## Sr3HfTiO7 (I4mm), -2% biaxial strain in the (110) plane
DFT (PBEsol) results
hole mass (harmonic mean over directions): 1.404 m_e
energy relative to the unstrained cell: 10.60 meV/atom
mean in-plane stress, positive in tension: -6.185 GPa

## C5Si (P3m1), +0.75% biaxial strain in the (0001) plane
r2SCAN meta-GGA results
hole mass (harmonic mean over directions): 0.492 m_e
energy relative to the unstrained cell: 1.934 meV/atom
mean in-plane stress, positive in tension: 5.859 GPa

## ramsdellite MnO2 (Pnma)
DFT (PBE) results
hole mass (harmonic mean over directions): 1.767 m_e
largest spin moment on one atom: 2.596 μB
experimental value: MnO2 (rutile, P42/mnm): ordered moment = 2.34 μB (for Mn, neutron scattering)

## ordered CsPbCl1.5I0.5Br (Pmm2)
r2SCAN meta-GGA results
hole mass (harmonic mean over directions): 0.213 m_e